Calculated properties

Formula, Space group, Case, Functional, Remark, Result, lab value
Al₂RuTi, No. 216, -, PET-OMAD-S (machine-learned potential), -, ΔEf -0.53 eV per atom, -
YBiO2I2, P4mm, +3% biaxial strain in the (001) plane, LDA (VWN), -, calculated electronic band gap 1.50 eV, -
RhHf, No. 63, -, PBEsol, -, cell volume per atom 17.2 Å³ per atom, RhHf (Pm-3m): volume = 16.80 Å³/atom (diffraction)
ordered Mg₀.₂₅Zn₀.₇₅S₀.₇₅Se₀.₂₅, No. 38, biaxially strained by -1% in the (001) plane, r2SCAN, -, static dielectric constant ε0 8.1, -
AlTi₂O, No. 194, -, PBEsol, -, C33 285.6 GPa; C44 109.5 GPa; Poisson's ratio νH in the Hill approximation 0.258; polycrystalline longitudinal sound velocity 7.997 km/s; polycrystalline shear wave velocity 4.569 km/s; elastic Debye temperature θD 648.8 K, -
CrB-type yttrium monosilicide, -, under uniaxial strain of +0.8% in the [100] direction, HSE06, -, calculated electronic band gap 0.00 eV, "unstrained YSi (Cmcm): band gap = 0 eV (metallic, no gap)"
SnO (tin monoxide), No. 31, biaxially strained by -1% in the (001) plane, r2SCAN+rVV10, -, cell volume per atom 19.0 Å³ per atom, unstrained SnO (P4/nmm): volume = 17.48 Å³/atom (diffraction)
Ni2Co3Pd, P-6m2, "-1.5% biaxial strain in the (11-20) plane, other dimensions held", HISS, doubtful: the cell isn't fully relaxed, calculated electronic band gap 0.00 eV, -
V₃Ta, No. 225, -, PBEsol, without LO-TO splitting, highest optical phonon frequency at Γ 249 cm^-1, -
Bi₂BeKCs₃, No. 160, -, PBEsol, -, me* 0.24 mₑ, -
ZnPtIrTa, No. 119, -, PET-OMat-S (machine-learned potential), -, C44 96.15 GPa; Poisson's ratio νH in the Hill approximation 0.331; polycrystalline longitudinal sound velocity 4.515 km/s; polycrystalline shear wave velocity 2.271 km/s; elastic Debye temperature θD 305.3 K, -
Cd5S2Se3, R3m, +1% biaxial strain in the (0001) plane, PBEsol, without LO-TO splitting, highest optical phonon frequency at Γ 283 cm^-1, -
In2TeS, Pmn21, -1% uniaxial strain along [001], r2SCAN, -, distance from S to its farthest first-shell neighbor 2.601 Å; strain averaged over the two transverse directions 0.774 %, -
ordered HfSe₁.₅S₀.₅, No. 164, -, PET-OMat-S+D3(BJ) (machine-learned potential), -, cell volume per atom 23.7 Å³ per atom, -
CuLiNaPS₄, No. 82, biaxially strained by -0.8% in the (001) plane, r2SCAN+D3(BJ), -, calculated electronic band gap 2.24 eV, -
MoNb2N3, P63/mmc, -, HSE06, -, calculated electronic band gap 0.00 eV, -
Al₂ZnNiEu, No. 42, -, vdW-DF2, -, density of states N(E) averaged over approximately EF ± 0.4 eV 1.759 states/eV per atom; spin polarization near the Fermi level 64.74 %; largest single-site spin moment (m_max) 6.499 Bohr magnetons, -
RhTeS₂, No. 12, -, PET-OMat-S (machine-learned potential), -, cell volume per atom 21.4 Å³ per atom, -
In₄AgNi, No. 123, -, LDA, -, density of states N(E) averaged over approximately EF ± 0.2 eV 0.383 states/eV per atom, -
Nb4N5, I4/m, -0.75% uniaxial strain along [100], MACE-MPA-0 (machine-learned potential), -, E_strained − E_unstrained 0.588 meV per atom; uniaxial stress σ (positive in tension) -2.195 GPa, -
SnZnS₃, No. 148, -, HSE06, -, calculated electronic band gap 2.18 eV, -
AlIrHfBa, No. 216, -, r2SCAN, -, median optical transition energy 1.892 eV, -
CoC₂N₂S₂, No. 12, pressurized to 2 GPa, rVV10, doubtful, cell volume per atom 14.4 Å³ per atom, "CoC2N2S2 (C2/m) at ambient pressure: volume = 16.72 Å³/atom (300 K, diffraction)"
BaSc2Zn2, Cmmm, -, r2SCAN+SOC, -, cell volume per atom 27.0 Å³ per atom, -
ZnCa₂PAs, No. 36, -, r2SCAN, -, "one-third of the trace of the high-frequency dielectric tensor 8.797; n_avg (long-wavelength limit, mean over directions) 2.966", -
PbAg₂Se₂Te, No. 36, -, PBEsol, -, cell volume per atom 29.6 Å³ per atom, -
SnAg₃KSe₄, No. 215, -, GW (G0W0@HSE06), -, calculated electronic band gap 2.40 eV, -
MgSrBa₂S₄, No. 65, -, evGW0@r2SCAN, -, calculated electronic band gap 3.79 eV, -
ordered Sc₀.₅Al₀.₅N, No. 166, biaxially strained by +3% in the (0001) plane, MACE-MPA-0 (machine-learned potential), -, cell volume per atom 10.5 Å³ per atom, -
SnCuAg, No. 107, -, r2SCAN, -, density of states N(E) averaged over approximately EF ± 0.2 eV 0.284 states/eV per atom; VRH shear modulus G 11.74 GPa; Young's modulus E in the Hill approximation 33.75 GPa; C11 85.71 GPa; C12 84.39 GPa; C13 84.86 GPa, -
Pb₂SrCs₂Se₄, No. 12, biaxially strained by -0.5% in the (001) plane, r2SCAN, -, E_strained − E_unstrained 0.235 meV per atom; average of the two in-plane principal stresses (tension taken as positive) -0.207 GPa, -
tetragonal perovskite strontium hafnate, -, -, r2SCAN, -, a 5.743 Å; unit-cell edge length c 8.294 Å; density 7.628 g/cc; avg. NN distance rNN 2.183 Å; average distance from Hf to its 6 nearest neighbors 2.076 Å, SrHfO3 (perovskite): density = 7.74 g/cm³ (from unit-cell volume)